Computed values

According to GGA-PBEsol, ScGaN2 [P4/nmm] has an average volume per atom of 10 A^3/atom.
As measured, MgZnO2 (alloy, P63mc) has a band gap of 4.5 eV (film). According to HSE06, MgZnO2 [P-4m2, No. 115] ((001)-plane biaxial strain: +2%) has a computed band gap of 3.5 eV.
According to rMS-RPBEl, Re3N [P-6m2, No. 187] has a DOS within ~0.2 eV of EF of 0.433 states/eV per atom and a mean Fermi speed of 6.128 10⁵ m/s.
At the SevenNet-l3i5 (machine-learned potential) level, Mo2GeN [P63/mmc, No. 194] shows a formation enthalpy of -0.2 eV per atom.
According to DD-r2SCANH, BaAgAuSiSe4 [C2, No. 5] has a computed band gap of 1.8 eV.
According to HSE06, Rh4Au [I4/m, No. 87] has a DOS within ~0.4 eV of EF of 0.917 states/eV per atom and a highest phonon frequency at q = 0 for the cell used in the calculation of 225.0 1/cm.
According to GGA-PBEsol, Ti2Hf3WC3 [P3m1] has a lowest zone-center optical phonon frequency (negative if imaginary) of 29.63 1/cm, a ρab (phonon-limited, 300 K) of 50.00 μΩ·cm, a c-axis electron-phonon resistivity at 300 K of 88.50 μΩ·cm, an electron-phonon mass enhancement parameter λ of 0.444 and an electron MFP at 300 K of 4.200 nm.
According to vdW-DF3-opt1, SrHgAsI [R-3m, No. 166] has a formation enthalpy of -1.0 eV per atom.
According to r2SCAN+D3(BJ), Lu2Hf2O5Se2 [I4/mmm] (remark: without LO-TO splitting) has a highest phonon wavenumber at q = 0 (without LO–TO splitting) of 865 1/cm.
According to TASK, YPSe4 [P-1, No. 2] (remark: doubtful) has a mh* (harmonic average over directions) of 1.262 m₀.
At the LDA level, TlMgScI2Br4 [C2] (remark: doubtful: it relaxed to a cell whose proportions differ from the given one's by over 8%) shows a conduction-band effective mass of 1.81 m₀.
According to LDA, CaIn2S4 [Cccm] (remark: doubtful: it includes the strain energy of another functional's geometry) has a formation enthalpy of -1.1 eV per atom.
At the TM level, TiGa2Al [I4/mmm, No. 139] shows a formation enthalpy of -0.5 eV per atom.
According to SevenNet-0 (machine-learned potential), Sn2Ge4SiC [Fmm2, No. 42] (under uniaxial strain of +2.4% in the [001] direction, other dimensions fixed) (remark: doubtful: it relaxed to a cell whose proportions differ from the given one's by over 8%) has a total energy per atom referenced to zero strain of 2.885 meV/atom and a uniaxial stress σ (positive in tension) of 1.670 GPa.
In experiments on unstrained KAuSe2 (P4/mbm), the volume is 27.16 Å³/atom (diffraction). At the HSE06 level, KAuSe2 [P4/mbm, No. 127] ((100)-plane biaxial strain: -2%) shows an average volume per atom of 28 A^3/atom.
At the r²SCAN level, In2Al3AsSb4 [R3m, No. 160] (remark: doubtful: the gap is so narrow that the bands may be inverted) shows a mh* (harmonic average over directions) of 0.121 m₀.
At the GW (G0W0@HSE06) level, CdZnS2 [P-4m2, No. 115] shows a computed band gap of 3.0 eV.
According to r2SCAN0, BaMo2O4 [I41/amd, No. 141] (at the lattice parameters of CaMo2O4) has a total magnetic moment per atom of 0.0 Bohr magnetons per atom.
According to GGA-PBEsol, MgLaCuP2 [P3m1] has a mh* (harmonic average over directions) of 0.385 m₀, an isotropic shear modulus μ (Hill approximation) of 45.13 GPa, a Young's modulus E in the Hill approximation of 114.6 GPa, a second-order elastic constant C11 of 152.7 GPa and a second-order elastic constant C12 of 46.67 GPa.
At the r²SCAN level, GaAl2N3 [P4/nmm, No. 129] (pressure: 20 GPa) shows a volume strain εV of -6.354 %.
At the MACE-MPA-0 (machine-learned potential) level, Ba2Sc2O5 [C2/m] (remark: without LO-TO splitting) shows a highest phonon wavenumber at q = 0 (without LO–TO splitting) of 580 1/cm.
According to GGA-PBEsol, KSrHf2O6 [P4/mmm, No. 123] (at the lattice parameters of KSrNb2O6) has a mean nearest-neighbour distance of 2.161 Å and a ⟨dNN⟩ (Hf site, 6-fold coordination) of 2.002 Å.
According to GGA-PBEsol, TiNbSi2 [Immm, No. 71] (at the lattice parameters of TiVSi2) has a computed band gap of 0.0 eV.
When CrB4 (Immm) is measured, the volume is 7.45 Å³/atom (diffraction). According to GGA-PBEsol, CrB4 [Immm, No. 71] has an average volume per atom of 7 A^3/atom.